First-principles data

Crystal	Space group	Case	lab value	Functional	Result
Rb2LiNbS4	Fddd	-	-	an independent-particle absorption spectrum (r2SCAN+rVV10, shifted to HSE06's gap)	calculated optical absorption edge minus bandgap 0.21 eV; birefringence Δn at 589 nm 0.095; refractive index at 589 nm 2.17
GaSn2Bi	I-42d	-	-	r2SCAN, from the Fermi surface	direction-averaged plasma frequency 1.48 eV
Y3Co2B2N3	I4/mmm	-	-	DFT-r2SCAN	ρ 6.25 g/cm^3; ΔE vs. competing phases -3 meV atom⁻¹; crystal binding energy relative to isolated atoms 6.16 eV/atom; density of states at the Fermi energy 0.21 per eV per atom
In3CrF6	R-3	(01-12) surface	-	DFT-r2SCAN	valence band maximum below the vacuum level 4.90 eV
Heusler Pd2ZrAl	Fm-3m	(331) surface	-	DFT-r2SCAN	work function 4.18 eV
NiP3	Im-3	-	-	DFT-r2SCAN	calculated band gap 0.00 eV
ScNi2Al	Fm-3m	-	-	Meep, on r2SCAN	WGP ER (λ = 365 nm) 23.1 dB; wire-grid polarizer transmittance at 365 nm 65 %
Fe3Ir	P4/mmm	-	-	OFR2	ρ 12.04 g/cm^3; density of states at the Fermi energy 0.57 per eV per atom
K2V3O8	P4bm	-	-	r2SCAN+DMFT at 600 K with no U on the anions, paramagnetic, at long wavelengths	long-wavelength index of refraction from dynamical mean-field theory 2.039
MgZr2Ga2	P4/mbm	-	-	Meep, on r2SCAN	dense L/S contrast of the mask 93.6 %; mask ΔBF between two pitches 7.6 nm
tantalum pentoxide	Pmmn	-	Ta2O5 (Amm2): band gap = 4.0 eV (powder, diffuse reflectance); Ta2O5 (phase not stated): band gap = 4.0 eV (approximate); Ta2O5 (tetragonal (high)): density = 8.5 g/cm³	DFT-HSE06	calculated min. direct gap 4.58 eV; calculated E_g (with SOC) 3.90 eV; ρ 7.61 g/cm^3; ΔE vs. competing phases -114 meV atom⁻¹
Ag2GaAlS4	I-4	-	-	a model fitted to full electron-phonon transport (PBEsol, on bands fitted to HSE06's)	optimized power factor S²σ for electron doping (directional mean, model calibrated on full matrix elements) 4.9 μW/(cm K²)